According to HSE06 with spin-orbit coupling where it matters, at 300 K, Nd2ZnPtO6 (space group P21/c) (remark: without spin-orbit coupling) has a density-of-states mass of the electrons in HSE06 of 1.94 mₑ.

At the r²SCAN level, half-Heusler LiAlSi shows a formation energy of -0.25 eV/atom.

According to the RPA on the rivals' mixture (on r2SCAN's orbitals), GaGeO3 (space group P-31m, #162) has an energy above the rivals' mixture by the RPA of 55 meV per atom.

At the r²SCAN level, Sc2RuHg (space group Fm-3m, #225) shows a magnetic moment of 0.00 μB/atom.

At the an optimally tuned hybrid (PBE-based) level, GaAl2Te3 (space group C2/m) shows a tuned share of exact exchange at short range of 33.5 % and a spread of the Wannier function that it's tuned on of 3.01 Å².

According to r2SCAN+U, YTiNbO6 (space group P2_1/c, #14) has a calculated least direct gap of 3.84 eV.

At the r2SCAN+rVV10 level, CoSnAs (space group Pmn2_1, #31) shows a density of 8.02 g/cm³, a cohesive energy of 3.93 eV/atom and a states at Fermi level of 0.467 per eV per atom.

At the r2SCAN+rVV10 level, CsNdS2 (space group P63/mmc) shows a formation energy of -2.14 eV/atom.

At the the study of adsorption in BEEF-vdW (on RPBE's structures) level, a NaCo4O8(0001) slab (space group R-3m, #166) shows a spread of the adsorption energy of O over BEEF-vdW's ensemble of 0.15 eV.

According to r2SCAN0, Ba7PbAl16O32 (space group P3, #143) has a formation energy of -3.30 eV/atom.

According to HSE, Ba2Cu3VS6 (space group C2/c, #15) has a volume of 22.2 Å³/atom.

According to r²SCAN, an orthorhombic MnNiGe(112) slab has a surface energy of 1.40 J/m2.

At the r²SCAN level, yttrium disulfide (YS2) (space group C2/m, #12) shows a density of 3.69 g/cm³, an energy above competing phases of 3 meV/atom and a cohesive energy of 5.35 eV/atom. As measured, YS2 (phase not stated) has a density of 4.35 g/cm³ (x-ray).

At the r2SCAN+rVV10 level, Sc6Sn2O (space group P-3m1, #164) shows a bulk modulus of 87 GPa.

At the HSE06 with spin-orbit coupling where it matters, at 300 K level, silver tetrathiophosphate (Ag3PS4) (space group Pmn2_1, #31) shows a density-of-states mass of the holes in HSE06 of 1.02 mₑ.

At the r²SCAN level, HoPtSn (space group P-62m, #189) shows a volume of 21.3 Å³/atom. When HoPtSn (P-62m) is measured, the volume is 21.00 Å³/atom (diffraction).

At the r2SCAN+rVV10 level, (H3O)4PtHfF12 (space group P-1, #2) shows a magnetic moment of 0.00 μB/atom.

At the r²SCAN level, a Cd3ZnS4(010) slab (space group Pmn2_1, #31) shows an adsorption energy of whole H2 in r2SCAN of -0.08 eV.

At the RPBE level, a LaNi2As2(112) slab (space group P4/nmm, #129) (remark: on (112), next to Ni) shows a barrier to splitting gaseous H2 in RPBE of 0.15 eV, a barrier to splitting adsorbed H2 in RPBE of 0.25 eV and a transition-state energy for splitting H2 in RPBE of 0.15 eV.

At the r²SCAN level, La28CoPd11 (space group Cm, #8) (remark: the magnetic order is undecided) shows a largest atomic moment of 0.11 μB, a magnetisation of 0.00 T and a size of the spin polarisation at Fermi level of 3 %.

At the r²SCAN level, the (111) surface of VAl (space group Cmmm) shows a work function of 4.56 eV.

At the r²SCAN level, the (010) surface of Pb2Ta2O7 (space group Cmc21) shows a semilocal electron affinity of 3.44 eV and a semilocal ionisation energy of 6.77 eV.

According to r²SCAN, a BaNi(0001) slab (space group R-3m, #166) has an adsorption energy of H by r2SCAN of -0.543 eV, an adsorption energy of CO by r2SCAN of -0.90 eV and an adsorption energy of H less that of CO by r2SCAN of 0.36 eV.

According to r²SCAN, H in an interstitial position in β-silicon nitride has a binding energy of one added H atom of -2.43 eV, a volume that one added H atom takes up of 0.5 Å³ and a change of the cell's net moment with one H atom added of 1 μB.

At the r²SCAN level, a Ca3Ir4Ge4(411) slab (space group I-43m, #217) shows a surface energy of 1.38 J/m2.

According to the study of adsorption in HSE06 (starting from r2SCAN's structures), a (121)-oriented surface of vysotskite (palladium(II) sulfide) (space group P4_2/m, #84) (remark: at this coverage) has an adsorption energy of H by HSE06 of -0.38 eV.

According to r²SCAN, a Lu2RhHg(103) slab (space group P4/mmm, #123) has a surface energy of 1.21 J/m2.

At the r²SCAN level, Hg2SeS (space group P3_121, #152) shows a density of 7.97 g/cm³, an energy above competing phases of 4 meV/atom and a cohesive energy of 1.85 eV/atom.

According to r2SCAN+rVV10, Sc3SbTe3 (space group I4_132, #214) has a volume of 28.5 Å³/atom.

According to r²SCAN, a NbCuSi2(113) slab (space group P4/nmm, #129) has a work function of 4.56 eV.

According to r2SCAN+D3, a MgTeO4(011) slab (space group P2_1/c, #14) has a semilocal ionisation energy of 8.25 eV and a semilocal electron affinity of 6.00 eV.

At the r²SCAN level, Ba2VSe4 (space group P21/m) shows a volume of 31.1 Å³/atom.